{"compound": "Y₂CdS₄ thiospinel", "system": "biaxial ε∥ = +3%, (001) plane", "method": "DFT-r2SCAN", "harmonic mean of the directional hole effective masses [m₀]": 0.620, "total energy per atom referenced to zero strain [meV per atom]": 10.48, "mean in-plane stress σ∥ (positive = tensile) [GPa]": 2.185}
{"compound": "Mg₂SnSiN₄", "space_group": "I4̄", "system": "biaxial ε∥ = -3%, (001) plane", "method": "SevenNet-l3i5 (machine-learned potential)", "atomic volume [Å³/atom]": 12.2}
{"compound": "CaMn₂Sb₂", "space_group": "P3̄m1", "system": "biaxial ε∥ = -0.8%, (0001) plane", "method": "BLYP", "atomic volume [Å³/atom]": 27.0}
{"compound": "HgBi₃", "space_group": "Pm3̄m", "method": "DFT-PBE", "remark": "doubtful", "average Fermi velocity [10⁵ m/s]": 5.924}
{"compound": "ZrSi (zirconium monosilicide)", "space_group": "Cmmm", "method": "DFT-PBE", "atomic volume [Å³/atom]": 18.4, "lab value": "ZrSi (Cmcm): volume 17.49 Å³/atom (diffraction)"}
{"compound": "wurtzite CdS", "space_group": "P63mc", "system": "at 3 GPa", "method": "DFT-PBEsol", "calculated band gap [eV]": 1.18, "lab value": "CdS (greenockite, P63mc) at ambient pressure: band gap 2.4 eV"}
{"compound": "Cs₄BiNbCl₁₂", "space_group": "R3̄m", "method": "DFT-PBE", "formation energy from the elements [eV atom⁻¹]": -1.64}
{"compound": "Pb₄TeSe₃", "space_group": "Pm3̄m", "method": "GFN1-xTB (tight binding)", "remark": "without LO-TO splitting", "highest-frequency Γ mode without LO–TO splitting [cm-1]": 111}
{"compound": "CeLaCo₂Si₂", "space_group": "P4mm", "system": "biaxial ε∥ = -0.5%, (001) plane", "method": "DFT-PBEsol", "electronic DOS in a window of about ±0.2 eV centered on the Fermi energy [states/eV per atom]": 1.295, "spin polarisation near the Fermi level [%]": 73.75, "maximum local spin moment [μB]": 0.498, "total energy per atom referenced to zero strain [meV per atom]": 0.378, "mean in-plane stress σ∥ (positive = tensile) [GPa]": -0.653}
{"compound": "KBr", "system": "sheet", "method": "DFT-PBE", "EA [eV]": 1.61}
{"compound": "LaRu2P2", "space_group": "I4/mmm", "method": "WC", "electronic DOS in a window of about ±0.2 eV centered on the Fermi energy [states/eV per atom]": 0.489}
{"compound": "CdMgSSe", "space_group": "Pmm2", "method": "r²SCAN+rVV10", "GH [GPa]": 16.83, "E_Hill [GPa]": 45.98, "Hill-averaged Poisson ratio": 0.366, "longitudinal wave velocity of the polycrystalline aggregate [km/s]": 4.437, "transverse elastic wave velocity in the polycrystal [km/s]": 2.039}
{"compound": "CsAgF3 perovskite", "space_group": "I4/mcm", "method": "DFT-PBE", "calculated band gap [eV]": 0.00}
{"compound": "InBP₂", "space_group": "P6̄m2", "method": "DFT-r2SCAN", "average Fermi velocity [10⁵ m/s]": 2.946}
{"compound": "CdCuO₂", "space_group": "P4/mmm", "method": "DFT-PBEsol", "formation energy from the elements [eV atom⁻¹]": -0.64}
{"compound": "CdI2-type manganese(II) iodide", "system": "at a pressure of 2 GPa", "method": "rev-vdW-DF2", "remark": "not the ground state", "atomic volume [Å³/atom]": 30.4}
{"compound": "AlIn", "space_group": "P4/mmm", "method": "PET-OMat-S (machine-learned potential)", "remark": "doubtful: it relaxed to a cell whose proportions differ from the given one's by over 8%", "min. optical phonon freq. at Γ (imag. as negative) [cm-1]": 82.71}
{"compound": "Nb₃TiO₈", "space_group": "C2/m", "system": "biaxial ε∥ = -1.5%, (001) plane", "method": "DFT-PBE", "remark": "doubtful", "maximum local spin moment [μB]": 0.057}
{"compound": "TaNbO₅", "space_group": "Pmn2₁", "system": "biaxial ε∥ = +3%, (001) plane", "method": "DFT (LDA)", "harmonic mean of the directional hole effective masses [m₀]": 2.148, "total energy per atom referenced to zero strain [meV per atom]": 22.07, "mean in-plane stress σ∥ (positive = tensile) [GPa]": 8.299}
{"compound": "Cd₄Zn₂Se₃Te₃", "space_group": "Cm", "system": "-2.4% axial strain in the [010] direction", "method": "DFT-PBE", "maximum first-shell bond length around zinc [Å]": 2.683, "average strain perpendicular to the loading direction [%]": 0.738}
{"compound": "CaNTe₃", "space_group": "R3̄", "method": "PBE+D3(BJ)", "formation energy from the elements [eV atom⁻¹]": -0.13}
{"compound": "InS (indium monosulfide)", "system": "sheet", "method": "HSE06@PBE", "calculated band gap [eV]": 2.76}
{"compound": "ZrAs₂ (zirconium diarsenide)", "space_group": "Pnma", "method": "MACE-MPA-0 (machine-learned potential)", "formation energy from the elements [eV atom⁻¹]": -0.82}
{"compound": "LuNbO₄ (lutetium niobate)", "space_group": "Cmmm", "system": "at a pressure of 1.5 GPa", "method": "HSE06@PBE", "calculated band gap [eV]": 4.34}